First-principles data

| crystal | space group | method | remark | result | experimental value |
|---|---|---|---|---|---|
| BeZr6Cl12 | R-3, No. 148 | HSE06 | - | calculated minimum direct band gap 1.80 eV | - |
| PbHfTiSnO6 | R3m, No. 160 | HSE06 | - | calculated minimum direct band gap 3.22 eV; calculated band gap including spin-orbit coupling 2.97 eV | - |
| SmNbO4 | C2/c, No. 15 | HSE06 | 4f levels left out | calculated minimum direct band gap 5.35 eV | band gap = 4.95 eV (monoclinic fergusonite, powder, UV-vis diffuse reflectance) |
| Tb2Pd2O7 | Fd-3m, No. 227 | HSE06 | 4f levels left out | calculated minimum direct band gap 3.05 eV | - |
| Cs3Bi2NbV2O12 | Cc, No. 9 | r²SCAN | - | calculated minimum direct band gap 3.57 eV | - |
| Sr2HfZrSe2S4 | P21/m, No. 11 | r2SCANh | - | calculated minimum direct band gap 1.24 eV; theoretical density 5.03 g cm⁻³ | - |
| KYTe2 | R-3m, No. 166 | HSE06 | - | calculated minimum direct band gap 3.03 eV; calculated band gap including spin-orbit coupling 1.66 eV | - |
| CsCu2NbTe4 | Ama2, No. 40 | HSE06 | - | calculated minimum direct band gap 1.76 eV | - |
| CaZrO3 | R-3c, No. 167 | HSE06 | - | calculated minimum direct band gap 5.51 eV | - |
| Ti(TeO3)2 | P21, No. 4 | r2SCAN+rVV10 | - | calculated minimum direct band gap 3.10 eV | - |
| ZnBeSeS | R3m, No. 160 | HSE06 | - | calculated minimum direct band gap 3.99 eV | - |
| chalcopyrite CdSiAs2 | - | HSE06 | - | calculated minimum direct band gap 1.43 eV | band gap = 1.55 eV (chalcopyrite, at Γ) |
| BiScS3 | P21/m | HSE06 | - | calculated minimum direct band gap 2.18 eV | - |
| RuSeS | P213 | HSE06 | - | calculated minimum direct band gap 2.00 eV; calculated band gap including spin-orbit coupling 1.61 eV; theoretical density 7.34 g cm⁻³; energy above the lowest-energy combination of other phases 20 meV per atom | - |
| CaPt3O6 | C2/m, No. 12 | HSE06 | - | calculated minimum direct band gap 2.58 eV | - |
| RaNiO3 | P63/mmc, No. 194 | HSE06 | - | calculated minimum direct band gap 0.80 eV | - |
| (OF2)(PF5) | P-1 | HSE06 | - | calculated minimum direct band gap 6.26 eV | - |
| Ba2Hf3O8 | C2/m, No. 12 | HSE06 | - | calculated minimum direct band gap 5.77 eV | - |
| Ag2BeSiO4 | I-4, No. 82 | r²SCAN | - | calculated minimum direct band gap 1.84 eV | - |
| Li2In2AlGe2As | Cmc21, No. 36 | HSE06 | - | calculated minimum direct band gap 0.80 eV | - |
| Li3Be3As2P | P4/nmm, No. 129 | HSE06 | - | calculated minimum direct band gap 1.49 eV | - |
| ordered Cd0.8Zn0.2Te | R3m, No. 160 | HSE06 | - | calculated minimum direct band gap 1.57 eV | Cd0.8Zn0.2Te (alloy, F-43m): optical gap = 1.57 eV (300 K, transmission cut-on energy, optical transmission) |
| BaMoO4 | I41/amd, No. 141 | HSE06 | - | calculated minimum direct band gap 5.45 eV | BaMoO4 (scheelite, I41/a): optical gap = 4.3 eV (powder, solid-state synthesis at 900 C, crystallite size 154 nm, UV-Vis absorption) |
| ordered Ge0.9Si0.1 | R3m, No. 160 | HSE06 | - | calculated minimum direct band gap 0.89 eV | - |